Computed values

* TiNbCrN3 (No. 44): PET-OMat-S (machine-learned potential) atomic volume 9.9 Å3/atom
* CsBiSeTe (No. 25): PET-MAD-S 1.6 (machine-learned potential) atomic volume 50.6 Å3/atom
* NiAgIn2 (No. 12): r2SCAN meta-GGA atomic volume 19.7 Å3/atom
* PdSe (No. 216): SevenNet-l3i5 (machine-learned potential) atomic volume 22.8 Å3/atom [expt.: PdSe (P42/mbc): volume 19.50 Å³/atom (153 K, diffraction)]
* Fe2CoNi2 (No. 166): EAM (force field) atomic volume 11.2 Å3/atom
* BaSrFeBiO6 (F-43m): DFT (PBE) (remark: not the ground state) atomic volume 14.6 Å3/atom
* TaNbP2 (P-6): r²SCAN+rVV10+SOC atomic volume 17.9 Å3/atom
* ordered Ge1.5Si1.5N4 (No. 44): PET-OMat-S+D3(BJ) (machine-learned potential) atomic volume 9.1 Å3/atom
* HYO2 (Pmn21): MACE-MPA-0 (machine-learned potential) atomic volume 11.8 Å3/atom
* Al6N5P (No. 156): DFT (PBE) atomic volume 12.0 Å3/atom
* InGaPAs (No. 160), -2% isotropic strain within the (0001) plane: DFT (PBE) atomic volume 24.3 Å3/atom
* KBiZr2O6 (No. 12), +1.5% isotropic strain within the (010) plane: r2SCAN meta-GGA atomic volume 18.6 Å3/atom
* Sr2Hg2CTe (No. 174), 1.5 GPa: PBE+D4 atomic volume 25.8 Å3/atom
* Cu4VO4 (No. 82): DFT-LDA atomic volume 10.6 Å3/atom
* ordered ZnS0.6Se0.4 (No. 160): r2SCAN meta-GGA atomic volume 20.8 Å3/atom
* chalcopyrite AgAlSe2 (I-42d), +1.5% biaxial strain in the (110) plane: PBE+D3(BJ) atomic volume 24.8 Å3/atom [expt.: unstrained AgAlSe2 (I-42d): volume 23.83 Å³/atom (diffraction)]
* CdZnO2 (P3m1): MACE-MPA-0 (machine-learned potential) atomic volume 14.6 Å3/atom
* Zr2TaC3 (No. 164): DFT (PBE) atomic volume 12.4 Å3/atom
* ordered Hf0.5Zr0.5O2 (No. 115), 12 GPa: DFT (PBEsol) atomic volume 10.4 Å3/atom
* wurtzite InSb, +2.4% isotropic strain within the (11-20) plane: DFT (PBE) atomic volume 37.3 Å3/atom [expt.: unstrained InSb (F-43m): volume 33.98 Å³/atom (diffraction)]
* cubic ReO3, +1% [001] uniaxial strain: DFT-LDA atomic volume 12.8 Å3/atom [expt.: unstrained ReO3 (Pm-3m): volume 13.02 Å³/atom (diffraction)]
* MnS (I-4m2), +2% biaxial strain in the (001) plane: PET-OMat-S (machine-learned potential) atomic volume 22.8 Å3/atom [expt.: unstrained MnS (F-43m): volume 21.95 Å³/atom (diffraction)]
* Y6ScAlN8 (No. 12), -0.5% isotropic strain within the (001) plane: DFT (PBEsol) atomic volume 13.1 Å3/atom
* In2GaAl2P5 (No. 160): DFT (PBEsol) atomic volume 22.3 Å3/atom
* Al2CO (No. 187), 9 GPa: SevenNet-0+D3(BJ) (machine-learned potential) atomic volume 10.0 Å3/atom
* L10 NiFe, +1.5% [001] uniaxial strain: DFT-LDA atomic volume 10.5 Å3/atom [expt.: unstrained NiFe (P4/mmm): volume 11.49 Å³/atom (diffraction)]
* CrMnSi2 (No. 4), +1% [010] uniaxial strain: SevenNet-l3i5 (machine-learned potential) atomic volume 11.8 Å3/atom
* Fe2CoPtNi4 (Pmm2), +1.5% uniaxial strain along [010]: MACE-MPA-0 (machine-learned potential) atomic volume 11.9 Å3/atom
* CoS2 (No. 205), antiferromagnetic order between adjacent (001) planes: DFT (PBEsol) atomic volume 13.0 Å3/atom [expt.: CoS2 (Pa-3): volume 14.16 Å³/atom (295 K, diffraction)]
* ordered Sc0.5In0.5N (No. 141): MACE-MPA-0 (machine-learned potential) atomic volume 12.2 Å3/atom
* AgAl (No. 164): r²SCAN+rVV10 atomic volume 16.3 Å3/atom [expt.: AgAl (R-3m): volume 17.18 Å³/atom (diffraction)]
* TaNbAl4 (P2): PET-MAD-S 1.6 (machine-learned potential) atomic volume 16.3 Å3/atom